DFT results

trigonal Li-Ag compound LiAg [P3m1] / r2SCAN+D4 / near-Fermi-level density of states (DOS, window half-width ≈ 0.4 eV): 0.313 states/eV per atom
tetragonal indium gallium antimonide InGa2Sb3(100) surface [I-4m2], 4.4-Å-thick slab / PET-MAD-S 1.6 (machine-learned potential) / surface energy γ: 0.4 J m⁻²
tetragonal BiOI [P4/nmm], sheet, 2 layers / PBE+D3(BJ) / ionization potential: 6.3 eV
covellite CuS [P63/mmc], (0001) surface, 21.6 Å film / PBE / computed band gap: 0.0 eV
monoclinic indium gallium aluminum antimonide InGaAl2Sb4 [Cm] / PET-MAD-S 1.6 (machine-learned potential) / compression modulus: 48 GPa
rhombohedral PbSnSTe [R3m] / SevenNet-l3i5 (machine-learned potential) (remark: without LO-TO splitting) / highest phonon wavenumber at q = 0 (without LO–TO splitting): 163 cm^-1
tetragonal magnesium lead fluoride MgPbF4 [P4/mmm] / PBEsol / hole eff. mass (directional harmonic avg.): 1.887 m₀
NiAg2Cu3 [C2/m] / PBEsol / lattice parameter a: 8.729 Å / b: 2.697 Å / c-axis lattice parameter: 7.284 Å / D_calc: 9.859 g/cm³ / average distance from each atom to its closest neighbor: 2.582 Å / ∠(a, c) of the conventional cell: 114.0 degrees
tetragonal lithium barium gallium phosphide LiBaGaP2(100) surface [I-4m2], 7.9-Å-thick slab / HSE06@PBE / computed smallest valence-to-conduction band gap at the same k-point: 1.071 eV
rhombohedral Hf3ZrCN3(11-20) surface [R3m], 8.1-Å-thick slab / PBE / near-Fermi-level density of states (DOS, window half-width ≈ 0.2 eV): 0.469 states/eV per atom
zinc-blende GaP [F-43m] / PBE / ΔEf: -0.4 eV atom⁻¹; vs experiment: formation enthalpy -103.2 kJ/mol (298 K, tin solution calorimetry)
fluorite-type CoSi2(111) surface, 18.4-Å-thick slab / LDA (remark: doubtful: it includes the strain energy of another functional's geometry) / surface energy γ: 1.8 J m⁻²
cubic Ba-Cd compound BaCd [Pm-3m] / PBE / volume per atom: 39 Å³ per atom
cubic Co-Cu-Al compound CoCuAl [F-43m] / EAM (force field) (remark: without LO-TO splitting) / highest phonon wavenumber at q = 0 (without LO–TO splitting): 265 cm^-1
monoclinic Sb4SSeTe4 [Cm] / PET-MAD-S 1.6+D3(BJ) (machine-learned potential) / volume per atom: 30 Å³ per atom
AlB2-type NbB2 [P6/mmm] / PET-OMat-S (machine-learned potential) / volume per atom: 9 Å³ per atom
monoclinic SnGeBi2Sb2Te8 [C2/m] / rev-vdW-DF2 / volume per atom: 33 Å³ per atom
monoclinic aluminum tantalum telluride AlTaTe4 [P2/m] / LDA (VWN) / computed band gap: 0.0 eV
fcc Ti, neutral B at an interstitial site (B_{i}), 27-atom host supercell / BLYP / near-Fermi-level density of states (DOS, window half-width ≈ 0.4 eV): 1.573 states/eV per atom
rhombohedral LiGaAsI [R3m], neutral I on the Li site (I_{Li}), 28-site supercell, all Δμ = 0 relative to the elemental phases / SevenNet-l3i5 (machine-learned potential) / defect formation enthalpy ΔHf: 1.9 eV
HfZr2TiSe8 [P2/m], sheet, 2 layers / optB88-vdW / energy of cleavage: 0.4 J m⁻²
MoSTe, P-on-S substitution (P_{S}) in a sheet, doped with 8.33% phosphorus / revPBE / total spin magnetic moment of the cell: 0.986 μ_B / largest on-site spin moment: 0.330 μ_B
WMoSi4 [Cmme], neutral N interstitial, 36-atom cell, from the pure elements / PET-OMat-S (machine-learned potential) / defect formation enthalpy ΔHf: 2.9 eV
NbMo2 [P-3m1] / PBEsol / volume per atom: 16 Å³ per atom
tetragonal barium copper arsenide BaCu2As2(100) surface [I4/mmm], 10.5-Å-thick slab / PBEsol / average distance from each atom to its closest neighbor: 2.557 Å / geometric slab thickness excluding atomic radii: 8.710 Å / shortest interatomic distance: 2.315 Å
YThN2 [P4/mmm] / PET-MAD-S 1.6 (machine-learned potential) / volume per atom: 16 Å³ per atom
GaAl2P3 [P3m1], (11-20) surface, 7.8 Å film / PBE / ionization potential: 5.6 eV
tetragonal Mn-Pt-Pd-Ni compound MnPtPd2Ni4 [P4mm], Ag-on-Pt substitution (Ag_{Pt}), sublattice concentration 1/4 / r2SCAN+rVV10 / near-Fermi-level density of states (DOS, window half-width ≈ 0.4 eV): 0.868 states/eV per atom / spin polarisation near the Fermi level: -56.62 % / total spin magnetic moment of the cell: 31.22 μ_B / largest on-site spin moment: 3.795 μ_B
simple cubic Si / PBEsol / computed band gap: 0.0 eV; vs experiment: Si (Fd-3m): band gap 1.14 eV (undoped)
cubic barium titanium ruthenium oxide Ba2TiRuO6 [Fm-3m], vanadium-on-Ti substitution, sublattice concentration 1/4 / r2SCAN (remark: doubtful) / substitutional energy: 2.0 eV
4H-ZnS, neutral S vacancy (V_{S}) (site 1 of 2), 32-atom host supercell / HSE06@PBE / computed maximum bandgap in the neighbourhood of the Fermi energy: 2.394 eV / computed ε(lowest unoccupied) − ε(highest occupied): 2.394 eV; vs experiment: undoped ZnS (4H, P63mc): band gap 3.85 eV
AlSc4N5 [I4/m] / r2SCAN / ΔEf: -2.0 eV atom⁻¹